Crystal; Symmetry; Case; Functional; Remark; Result; lab value
ZnCd4Se5; R3m; (11-20) face, 8.5 Å thick; r2SCAN+D3(BJ); -; calculated minimum direct energy gap 1.853 eV; -
Zn2Ge3O8; C2/m; -; DFT-r2SCAN; -; calculated minimum direct energy gap 2.945 eV; -
CaZn2Sb2; P-3m1; (10-11) surface, 10.2 Å film; DFT (LDA); -; calculated minimum direct energy gap 0.661 eV; bulk CaZn2Sb2 (P-3m1): band gap 0.26 eV (polycrystal, thermal gap from the Seebeck maximum)
In2F3; C2/m; (010) surface, 4.3 Å film; DFT-HSE06; -; calculated minimum direct energy gap 3.071 eV; -
CuBiSeTe; R-3m; sheet, 2 layers; TM; -; calculated minimum direct energy gap 0.481 eV; -
InAl2N3; Cc; (010) surface, 4.9 Å film; DFT-r2SCAN; -; calculated minimum direct energy gap 1.151 eV; -
Yb2Si2O7; -; (110) film, thickness ≈ 11 Å, Se substituted for the outermost O; DFT-r2SCAN; 4f levels left out; calculated minimum direct energy gap 4.082 eV; -
In2PSb; C2; (100) surface, 10.9 Å film; DFT-PBEsol; -; calculated minimum direct energy gap 0.661 eV; -
ZnO; I4cm; (110) surface, 4.5 Å film; DFT-PBEsol; -; calculated minimum direct energy gap 1.346 eV; bulk ZnO (wurtzite, P63mc): band gap 3.37 eV (bulk)
Al3GaPSb3; R3m; (11-20) face, 8.5 Å thick; HSE03+SOC; -; calculated minimum direct energy gap 1.590 eV; -
CuSe2Cl; P21/c; sheet, number of layers: 3; HSE06+D3(BJ); -; "calculated minimum direct energy gap 1.710 eV; m_h* (harmonic average over directions) 0.768 m_e"; bulk CuSe2Cl (P21/c): optical gap 1.6 eV (single crystal, 298 K, spectral reflectance)
Mo2Se3Te; C2/m; -; r2SCAN+D3(BJ); -; calculated minimum direct energy gap 1.264 eV; Mo2Se3Te (alloy, P63/mmc): optical gap 1.42 eV (1 layer, photoluminescence peak)
Bi4Sb2S2Te7; P1; -; HSE06+D3(BJ); -; calculated minimum direct energy gap 0.572 eV; -
Rb2HOCl; P21/m; (010) face, 8.8 Å thick; r2SCAN+rVV10; -; calculated minimum direct energy gap 3.775 eV; -
Ga2In3P5; Imm2; (010) face, 10.1 Å thick; WC; -; calculated minimum direct energy gap 1.071 eV; -
Ca4SrO5; C2/m; (010) face, 5.1 Å thick; HISS; -; calculated minimum direct energy gap 3.074 eV; -
Sn2Se3; R-3c; (0001) face, 6.5 Å thick; HSEsol; -; calculated minimum direct energy gap 1.211 eV; -
BiSr2I; R-3m; -; DFT-HSE06; -; calculated minimum direct energy gap 1.603 eV; -
Bi2KRbO4; C2; -; DFT-r2SCAN; -; calculated minimum direct energy gap 2.308 eV; -
BiGaSr4; C2/c; (001) face, 12.3 Å thick; HSE12; -; calculated minimum direct energy gap 0.365 eV; -
In3GaPSb3; Cm; (010) surface, 4.4 Å film; DFT-HSE06; -; calculated minimum direct energy gap 2.088 eV; -
InGaAs2; Pmc21; (110) face, 7.2 Å thick; sX-LDA; -; calculated minimum direct energy gap 1.369 eV; Ga0.5In0.5As (alloy, F-43m): band gap 0.72 eV (polycrystal, 300 K, direct, n = 5e16 to 2.5e18 cm-3, photoconductivity)
AgIn2PSe2; I-4m2; (100) surface, 4.2 Å film; MS1; -; calculated minimum direct energy gap 0.517 eV; -
AlGaSb2; I-42d; (110) face, 13.0 Å thick; DFT-HSE06; -; calculated minimum direct energy gap 1.577 eV; -